First-principles data

Cd4Mg2S5Se in P3m1, no. 156 by PET-OMat-S (machine-learned potential) -> stiffness matrix element C44 15.77 GPa
Cd3F2Br4 in I4/mmm, no. 139 by SevenNet-0 (machine-learned potential) -> stiffness matrix element C44 2.67 GPa
FePbCO2 in P4/mmm, no. 123 by SevenNet-0 (machine-learned potential) -> stiffness matrix element C44 42.30 GPa
ZnAg6Mg in P4/mmm, no. 123 by PET-OMAD-S (machine-learned potential) -> stiffness matrix element C44 51.51 GPa, polycrystalline Poisson's ratio ν (Hill average) 0.333, vL (polycrystal) 4.017 km s⁻¹, aggregate shear-wave velocity VS 2.011 km s⁻¹, Debye temperature from elastic constants 264.4 K
FeMnC2O6 in R-3, no. 148 by PET-OMat-S (machine-learned potential) -> stiffness matrix element C44 37.93 GPa, polycrystalline Poisson's ratio ν (Hill average) 0.297, vL (polycrystal) 6.689 km s⁻¹, aggregate shear-wave velocity VS 3.594 km s⁻¹, Debye temperature from elastic constants 545.8 K
AgNaSe in P4/nmm, no. 129 by PET-OMat-S (machine-learned potential) -> stiffness matrix element C44 15.09 GPa, polycrystalline Poisson's ratio ν (Hill average) 0.295, vL (polycrystal) 3.329 km s⁻¹, aggregate shear-wave velocity VS 1.794 km s⁻¹, Debye temperature from elastic constants 211.5 K
Mo2CdCaO8 in I-4, no. 82 by SevenNet-l3i5 (machine-learned potential) -> stiffness matrix element C44 16.72 GPa, polycrystalline Poisson's ratio ν (Hill average) 0.371, vL (polycrystal) 4.745 km s⁻¹, aggregate shear-wave velocity VS 2.147 km s⁻¹, Debye temperature from elastic constants 303.9 K
GeSi4C5 in P3m1, no. 156 by PET-OMAD-S (machine-learned potential) -> stiffness matrix element C44 143.6 GPa
Mn2ScYO6 in P-3m1, no. 164 by MACE-MPA-0 (machine-learned potential) (remark: not the ground state) -> stiffness matrix element C44 99.32 GPa
Cd2AsI in R3m, no. 160, using the Cd2AsBr cell parameters by SevenNet-l3i5+D3(BJ) (machine-learned potential) -> stiffness matrix element C44 0.75 GPa, polycrystalline Poisson's ratio ν (Hill average) 0.445
Ni5CoFe6 in P4/mmm, no. 123 by MACE-MPA-0 (machine-learned potential) -> stiffness matrix element C44 110.3 GPa
SnSiGe2 in P-4m2 by PBEsol -> stiffness matrix element C44 50.18 GPa
dhcp Al by MACE-MPA-0 (machine-learned potential) -> stiffness matrix element C44 20.58 GPa, polycrystalline Poisson's ratio ν (Hill average) 0.359, vL (polycrystal) 6.456 km s⁻¹, aggregate shear-wave velocity VS 3.029 km s⁻¹, Debye temperature from elastic constants 399.0 K [lab value: Al (Fm-3m): Poisson's ratio = 0.33 (>99.5% pure), longitudinal speed of sound = 6260 m/s (from measured elastic properties); Al (fcc, Fm-3m): Debye temperature = 390 K (298 K); Al (phase not stated): transverse speed of sound = 3040 m/s (polycrystal, 293 K, isotropic, unbounded solid)]
Ga4TeSe2S in P3m1, no. 156 by PET-MAD-S 1.6+D3(BJ) (machine-learned potential) -> stiffness matrix element C44 11.27 GPa
Cu3Au-type Ni3Pt, using the MnNi3 cell parameters by PBE -> stiffness matrix element C44 163.6 GPa, largest atomic spin magnetic moment 0.641 Bohr magnetons
Cu2BrI in R3m, no. 160 by PET-OMat-S (machine-learned potential) -> stiffness matrix element C44 9.90 GPa
TiN by vdW-DF-cx -> stiffness matrix element C44 167.6 GPa, polycrystalline Poisson's ratio ν (Hill average) 0.222, vL (polycrystal) 10.09 km s⁻¹, aggregate shear-wave velocity VS 6.033 km s⁻¹, Debye temperature from elastic constants 940.5 K [lab value: C44 = 163 GPa (cubic), Poisson's ratio = 0.22, longitudinal speed of sound = 9.4 km/s (Brillouin scattering), transverse speed of sound = 5.72 km/s (Brillouin scattering), Debye temperature = 636 K (B1, calorimetric, computed per mole of metal atoms, not per mole of all atoms, low-temperature specific heat)]
rock-salt LaTe by PBEsol -> stiffness matrix element C44 7.90 GPa, polycrystalline Poisson's ratio ν (Hill average) 0.333
In2PSb in P-4m2 by PBEsol (remark: doubtful) -> stiffness matrix element C44 30.49 GPa, polycrystalline Poisson's ratio ν (Hill average) 0.311, Vickers hardness (empirical model) 3.420 GPa, vL (polycrystal) 3.934 km s⁻¹, aggregate shear-wave velocity VS 2.062 km s⁻¹, Debye temperature from elastic constants 221.5 K
YHg in Pm-3m, on the lattice of CaHg by r2SCAN -> stiffness matrix element C44 35.14 GPa, polycrystalline Poisson's ratio ν (Hill average) 0.296, vL (polycrystal) 3.292 km s⁻¹, aggregate shear-wave velocity VS 1.773 km s⁻¹, Debye temperature from elastic constants 197.6 K
PbSr3F8 in Pm-3m, no. 221 by PBEsol+D3 -> stiffness matrix element C44 30.86 GPa, polycrystalline Poisson's ratio ν (Hill average) 0.325, vL (polycrystal) 4.839 km s⁻¹, aggregate shear-wave velocity VS 2.466 km s⁻¹, Debye temperature from elastic constants 327.2 K
MoCrC2 in R-3m, no. 166 by SevenNet-0 (machine-learned potential) -> stiffness matrix element C44 64.26 GPa, polycrystalline Poisson's ratio ν (Hill average) 0.425, vL (polycrystal) 6.402 km s⁻¹, aggregate shear-wave velocity VS 2.309 km s⁻¹, Debye temperature from elastic constants 366.9 K
In2AsSb in P-4m2 by PBE (remark: doubtful) -> stiffness matrix element C44 26.74 GPa, polycrystalline Poisson's ratio ν (Hill average) 0.302, Vickers hardness (empirical model) 2.956 GPa, vL (polycrystal) 3.571 km s⁻¹, aggregate shear-wave velocity VS 1.901 km s⁻¹, Debye temperature from elastic constants 197.8 K
Al3GaS6 in R-3, no. 148 by SevenNet-l3i5 (machine-learned potential) -> stiffness matrix element C44 21.38 GPa, polycrystalline Poisson's ratio ν (Hill average) 0.291, vL (polycrystal) 6.129 km s⁻¹, aggregate shear-wave velocity VS 3.329 km s⁻¹, Debye temperature from elastic constants 418.3 K